First-principles data

[PET-OMat-S (machine-learned potential)] monoclinic TiIr₂NiSi₄ (space group Pm): bulk modulus B0 = 137 GPa
[MACE-MPA-0 (machine-learned potential)] trigonal K₂BiAsSnS₆ (space group P3): mean atomic volume = 28 Å³/atom
[DFT (PBE)] NbFe2Al (space group Fm-3m), on the lattice of VFe2Al (remark: without LO-TO splitting): maximum zone-center phonon frequency (no LO-TO splitting) = 394 cm-1
[DFT (PBE)] cubic Hf₄Co₇Ge₆ (space group Im3̄m), shear strain of +1.5% between the [110] and [001] directions: electronic DOS in a window of about ±0.4 eV centered on the Fermi energy = 0.444 states/eV per atom
[DFT-LDA] tetragonal PbGe₃ (space group P4̄m2), lattice fixed to that of SnGe₃: calculated energy band gap = 0.0 eV
[DFT (PBEsol)] tetragonal ordered Hf₀.₅Zr₀.₅C (space group P4/mmm): electronic DOS in a window of about ±0.2 eV centered on the Fermi energy = 0.141 states/eV per atom
[DFT (PBEsol)] monoclinic Zn₃SiGe₂N₆ (space group C2/m) (remark: doubtful): average electron effective mass = 0.40 m0
[DFT-LDA] Ge3N4 (space group P31c): lowest zone-center optical phonon frequency (negative if imaginary) = 113.2 cm-1, average ε∞ = 5.048
[RPBE] CsNaCl2 (space group R-3m) (remark: without LO-TO splitting): maximum zone-center phonon frequency (no LO-TO splitting) = 144 cm-1
[DFT (PBEsol)] tetragonal ordered Mg₀.₅Cd₀.₂₅Zn₀.₂₅O (space group P4/mmm), ε_biax = +1.5% in the (001) plane: unit-cell edge length a = 4.466 Å, cell parameter along the c axis = 4.345 Å, density = 5.563 g/cm3, nearest-neighbor distance averaged over all atoms = 2.173 Å, minimum distance from Mg to its nearest neighbors = 2.173 Å, maximum distance from Mg to its first-shell neighbors = 2.233 Å
[rigid-ion Morse (force field)] monoclinic ordered Sn₀.₅Si₀.₅O₂ (space group P2): mean atomic volume = 16 Å³/atom
[DFT-LDA] CdZnSe2 (space group R-3m): mean atomic volume = 20 Å³/atom
[DFT (r2SCAN)] cubic RbCdF₃ (space group Pm3̄m): mean atomic volume = 17 Å³/atom
[PBE+D3] InGa7Se4S4 (space group Cm): harmonic mean of the directional hole effective masses = 0.288 m0
[DFT (PBEsol)] monoclinic TaTi₂Ni₂Si₃ (space group Pm): density = 7.236 g/cm3, nearest-neighbor distance averaged over all atoms = 2.390 Å, unit-cell edge length a = 4.425 Å, lattice parameter b = 3.470 Å, cell parameter along the c axis = 7.171 Å, interaxial angle β in the conventional cell = 94.64 °
[DFT-LDA] orthorhombic RuIr₂NbO₈ (space group Imm2): calculated energy band gap = 0.0 eV
[DFT (PBEsol)] ZrSnS4, sheet, +0.75% uniaxial strain in its plane, at right angles to a shortest lattice vector: lowest zone-center optical phonon frequency (negative if imaginary) = 27.16 cm-1
[DFT (r2SCAN)] antiperovskite Co₃SnC (space group Pm3̄m), ε_biax = +2.4% in the (001) plane: calculated energy band gap = 0.0 eV
[DFT-LDA] tetragonal Mg₂Co₃Ni₃C₂ (space group P4̄m2), ε_biax = +3% in the (001) plane: electronic DOS in a window of about ±0.2 eV centered on the Fermi energy = 0.653 states/eV per atom, elastic strain energy = 25.24 meV atom⁻¹, ⟨σ∥⟩ (tension positive) = 12.34 GPa
[DFT (PBEsol)] Mg2ZnO3 (space group Immm): lowest zone-center optical phonon frequency (negative if imaginary) = 159.4 cm-1, average ε∞ = 3.790
[HSE06@PBE] AlB2N3 (space group Cmcm), at 4 GPa: calculated energy band gap = 4.1 eV
[GFN1-xTB (tight binding)] Ti3NbN4 (space group R-3m), +4.5% biaxial strain in the (0001) plane: mean atomic volume = 9 Å³/atom
[DFT-LDA] TaNbC2 (space group R-3m): density = 11.50 g/cm3, nearest-neighbor distance averaged over all atoms = 2.203 Å, unit-cell edge length a = 3.122 Å, cell parameter along the c axis = 15.29 Å, average distance from the Nb site to its 6 nearest neighbors = 2.216 Å
[DFT (PBE)] orthorhombic ordered W₀.₂₅Mo₀.₇₅Te₂ (space group Imm2), uniaxially strained by -1% along [100] (remark: doubtful): harmonic mean of the directional hole effective masses = 0.654 m0
[PET-OMAD-S+D3(BJ) (machine-learned potential)] protoenstatite (MgSiO₃): mean atomic volume = 11 Å³/atom [experimental value: volume 10.75 Å³/atom (diffraction)]
[PET-MAD-S 1.6 (machine-learned potential)] tetragonal GaAl₂As₃ (space group I4̄m2), under uniaxial strain of +2% in the [001] direction, other dimensions fixed: elastic strain energy = 2.949 meV atom⁻¹, σ (uniaxial, tension positive) = 2.045 GPa
[DFT (PBE)] rhombohedral KNiP₃O₉ (space group R3), under biaxial strain of +1.5% in the (112̄0) plane, other dimensions fixed: maximum spin magnetic moment on a single atom = 1.660 μB, elastic strain energy = 1.287 meV atom⁻¹, ⟨σ∥⟩ (tension positive) = 1.276 GPa
[DFT (PBEsol)] rhombohedral SnPbGe₂ (space group R3m): density = 6.509 g/cm3, nearest-neighbor distance averaged over all atoms = 2.678 Å, unit-cell edge length a = 4.394 Å, cell parameter along the c axis = 43.14 Å, average distance from the Pb site to its 4 nearest neighbors = 2.715 Å
[DFT-LDA] orthorhombic ordered TlCl₀.₇₅Br₀.₂₅ (space group Pmmm): density = 7.986 g/cm3, nearest-neighbor distance averaged over all atoms = 3.200 Å, unit-cell edge length a = 3.746 Å, lattice parameter b = 5.287 Å, cell parameter along the c axis = 10.54 Å, Tl-site bond distance averaged over the first neighbor shell = 3.373 Å
[DFT (PBEsol)] monoclinic ordered Sn₀.₁₂₅Si₀.₈₇₅ (space group Cm): mean atomic volume = 22 Å³/atom
[PET-OMAD-S (machine-learned potential)] monoclinic NaBiO₂ (space group C2/c): lowest zone-center optical phonon frequency (negative if imaginary) = 70.78 cm-1
[DFT (r2SCAN)] orthorhombic ZrTa₃Si₄ (space group Pmm2) (remark: doubtful: it includes the strain energy of another functional's geometry): formation energy per atom = -0.3 eV atom⁻¹